First-principles data

formula  space group  case  lab value  method  remark  result
CdMg₃Sn₂O₈  #44  -  -  MACE-MPA-0 (machine-learned potential)  -  formation energy -2.19 eV atom⁻¹
dibismuth triselenide  #62  (010)-plane biaxial strain: -1.6%  unstrained Bi2Se3 (quintuple-layer structure, R-3m): band gap = 0.3 eV (ARPES)  DFT (LDA)  -  theoretical energy gap 0.64 eV
Ca2SeSO6  Pmn21  -  -  DFT-PBE  -  cell parameter a 8.450 angstrom; lattice parameter b 6.655 angstrom; unit cell dimension c 5.206 angstrom; calculated density 3.258 g/cm3; average nearest-neighbor distance 1.782 angstrom; minimum first-shell distance around Se 1.722 angstrom
1T-HfS2  P-3m1  +3.38% shear strain between [1-100] and [0001]  unstrained HfS2 (P-3m1): highest zone-centre phonon = 338 cm⁻¹ (Raman at room temperature)  PBE+D3(BJ)  without LO-TO splitting  highest-frequency Γ mode without LO–TO splitting 334 cm⁻¹
Na₂BaMgPNO₈  #143  +3.6% strain along [112̄0], no Poisson relaxation  -  DFT-PBE  -  average nearest-neighbor distance 1.740 angstrom; minimum first-shell distance around N 1.319 angstrom; distance from N to its farthest first-shell neighbor 1.456 angstrom
GeSc₂SeTe₃  #44  -  -  DFT (LDA)  doubtful: it includes the strain energy of another functional's geometry  formation energy -0.90 eV atom⁻¹
K₃TaNb₂O₉  #8  -  -  PBE0@PBE  -  theoretical minimum direct energy gap 4.875 eV
Sn5S9Se  P3m1  -  -  MACE-MPA-0+D3(BJ) (machine-learned potential)  without LO-TO splitting  highest-frequency Γ mode without LO–TO splitting 351 cm⁻¹